First-principles data

crystal & symmetry & theory & formation energy [eV/atom] & lab value \\
\hline
VSiO3 & #15 & r²SCAN+U & -2.74 & - \\
Ni5Cu6Ga & P63 & r2SCAN & -0.06 & - \\
YCuI4 (yttrium copper iodide) & #125 & r²SCAN+D4 & -1.04 & - \\
AlSc2SiSe4 & #164 & HSE06 & -1.39 & - \\
NaZr6C2 & P-3m1 & r2SCAN & -0.42 & - \\
TiCaTeO6 & #14 & r2SCAN & -2.40 & - \\
NaLiSn3O7 & P-1 & r²SCAN+rVV10 & -1.90 & - \\
ZnSnP2 (zinc tin phosphide) & #160 & r²SCAN+rVV10 & -0.21 & ZnSnP2 (I-42d): formation enthalpy -86.6 kJ/mol \\
ZnSrBaTeO6 & #129 & r²SCAN+rVV10 & -2.30 & - \\
Pb2ZrO6 (lead zirconium oxide) & #136 & r2SCAN & -1.84 & - \\
Cu2V2Mo7S18 (copper vanadium molybdenum sulfide) & #12 & r2SCAN & -0.93 & - \\
TeF6 & #148 & r²SCAN+rVV10 & -2.22 & - \\
Co2La2Si2I & #115 & r2SCAN & -0.91 & - \\
CdAs2 (cadmium arsenide) & #98 & r²SCAN+rVV10 & -0.13 & formation enthalpy -17.5 kJ/mol (tetragonal, 298 K) \\
AlGeAsO6 & Pmn21 & r2SCAN & -2.02 & - \\
Rb7TlTe4 (rubidium thallium telluride) & #166 & r2SCAN & -1.08 & - \\
Nb2FeAl3 intermetallic & #194 & r2SCAN & -0.41 & - \\
GeSi2Te4SeS & I212121 & r²SCAN+rVV10 & -0.21 & - \\
Li2PtAl2 intermetallic & #139 & r2SCAN & -0.50 & - \\
Li3VO4 & Pmn21 & r²SCAN+U & -2.50 & - \\
Tl2ReO5 & P3 & r2SCAN & -1.39 & - \\
famatinite Cu3SbS4 & I-42m & r2SCAN & -0.31 & formation enthalpy -248 kJ/mol (powder, 298 K, EMF) \\
Bi2AuTe4 (bismuth gold telluride) & #166 & r²SCAN+rVV10 & -0.13 & - \\
Ta2MoAs & P4/nmm & r²SCAN+rVV10 & -0.34 & - \\
theta-CuAl2 & I4/mcm & PBEsol & -0.17 & formation enthalpy -0.141 eV/atom (298 K) \\
VCsTeO6 & #46 & r2SCAN & -1.91 & - \\
LiLaO2 (lithium lanthanum oxide) & #14 & PBEsol & -2.86 & - \\
LuIr2Ge2 & P4/nmm & r2SCAN & -0.76 & - \\
LiPr4AgO8 (lithium praseodymium silver oxide) & #65 & r2SCAN & -2.86 & - \\
LiSbO3 & Pnna & r2SCAN & -1.85 & - \\
ZnCu2SiO4 & #122 & HSE06 & -1.63 & - \\
LiSi2N3 & Cmc21 & LDA & -1.46 & - \\